Task: estimate the PBEsol result for a Pb5Se3Te2(110) slab (space group #12) (8.3 Å slab).
Answer: average distance from each atom to its closest neighbor 2.907 angstrom, slab thickness between the outermost nuclei 7.742 angstrom and minimum atomic pair distance r_min 2.770 angstrom

Q: What does PBEsol give for MnSbSe2I (space group C2/m)?
A: The volume per atom is 25.8 Å3/atom.
When it is measured, the volume is 27.15 Å³/atom (153 K, diffraction).